Simulation summary

Calculations on baddeleyite-type niobium(V) oxynitride with G0W0 with spin-orbit coupling yield a theoretical bandgap energy of 2.49 eV. Experimentally, NbON (P21/c) has a band gap of 2.1 eV (film).

Calculations on triclinic Fe4(P4O13)(PO4)(P2O7) (P-1, triclinic) with r²SCAN+U yield a theoretical bandgap energy of 0.07 eV.

With HSE06, we obtain for tetragonal MgIn2SnAs4 (I-42m, tetragonal) a theoretical bandgap energy of 0.92 eV.

With DD-RSH-CAM with spin-orbit coupling, we obtain for trigonal Ca3Ta6O11 (P-3m1, trigonal) a theoretical bandgap energy of 1.64 eV.

Calculations on Be3N2 (P63/mmc) with rev-vdW-DF2 yield a theoretical bandgap energy of 3.40 eV. As measured, Be3N2 (Ia-3) has a band gap of 3.8 eV (film, ellipsometry).

With HSE06, we obtain for monoclinic CsAsOF4 (P21/c, monoclinic) a theoretical bandgap energy of 6.47 eV.

Calculations on orthorhombic BaYCuSe3 (Cmcm, orthorhombic) with HSE06 yield a theoretical bandgap energy of 1.81 eV.

With HSE06, we obtain for cubic Ca6ZrO8 (Fm-3m, cubic) a theoretical bandgap energy of 5.76 eV.

Calculations on LaBiO3 (R3c) with HSE06 yield a theoretical bandgap energy of 4.39 eV.

Calculations on orthorhombic Mn5Ir (Cmmm, orthorhombic) with r²SCAN yield a theoretical bandgap energy of 0.00 eV.

Calculations on orthorhombic DyAgSe2 (P212121, orthorhombic) with r²SCANh (remark: 4f levels left out) yield a theoretical bandgap energy of 2.11 eV.

Calculations on trigonal Mg4V2O9 (P-3c1, trigonal) with HSE06 yield a theoretical bandgap energy of 3.51 eV.